DFT results

hexagonal ZrNbN$_2$ in P$\bar{6}$, #174, using the ZrWN$_2$ cell parameters / HISS / DOS within ~0.4 eV of E$_F$: 0.302 states/eV per atom
orthorhombic Ag$_3$PtCu$_2$Al$_2$ in Fmmm, #69 / r2SCAN / DOS within ~0.4 eV of E$_F$: 0.313 states/eV per atom / highest Γ-point phonon frequency of the simulation cell: 272.8 cm⁻¹
trigonal TiMo$_3$S$_4$Te$_4$ in P3m1, #156 / N12-SX / DOS within ~0.4 eV of E$_F$: 0.199 states/eV per atom
Zr2Sb in I4/mmm / HSE03 / DOS within ~0.4 eV of E$_F$: 0.578 states/eV per atom
tetragonal Ti$_3$MoCuNi in I4/mmm, #139 / WC / DOS within ~0.4 eV of E$_F$: 1.119 states/eV per atom
Zr3CuAu2Ga3Sn3 in P-1, -1% biaxial strain in the (010) plane / PBEsol / DOS within ~0.4 eV of E$_F$: 0.409 states/eV per atom / total energy per atom referenced to zero strain: 2.050 meV per atom / average in-plane normal stress (+ tensile, − compressive): -1.833 GPa
Sc6Bi2PS3 in C2/m / SCAN / DOS within ~0.4 eV of E$_F$: 0.418 states/eV per atom
triclinic ordered Sr$_{0.5}$Ca$_{0.5}$Sb$_2$ in P$\bar{1}$, #2, under biaxial strain of +1% in the (001) plane / PBEsol (remark: doubtful) / DOS within ~0.4 eV of E$_F$: 0.306 states/eV per atom
hexagonal Fe$_3$GaSb$_2$ in P6/mmm, #191 / r2SCAN / DOS within ~0.4 eV of E$_F$: 0.616 states/eV per atom / highest Γ-point phonon frequency of the simulation cell: 234.9 cm⁻¹ / max. atomic spin moment m$_s$: 2.639 μ_B
orthorhombic La$_3$TlIn in Imm2, #44 / mBEEF / DOS within ~0.4 eV of E$_F$: 0.899 states/eV per atom
monoclinic In$_3$Se$_2$S$_2$ in C2/m, #12 / SG4 / DOS within ~0.4 eV of E$_F$: 0.187 states/eV per atom
In2Ga4P3Bi3 in P3m1 / SCAN+rVV10 / DOS within ~0.4 eV of E$_F$: 0.139 states/eV per atom
eta-manganese(II) nitride in I4/mmm, #139 / LDA / DOS within ~0.4 eV of E$_F$: 0.457 states/eV per atom / max. atomic spin moment m$_s$: 3.508 μ_B [experiment: ordered moment = 3.4 μB (for Mn, 11 K, neutron powder diffraction)]
hexagonal titanium monosulfide in P$\bar{6}$m2, #187 / HSE06 / DOS within ~0.4 eV of E$_F$: 0.131 states/eV per atom
trigonal W$_2$Ta$_2$S$_7$Se in P3m1, #156 / TM / DOS within ~0.4 eV of E$_F$: 0.336 states/eV per atom
orthorhombic Zn$_3$Y$_6$Al$_2$In in Immm, #71 / HSE06 / DOS within ~0.4 eV of E$_F$: 0.459 states/eV per atom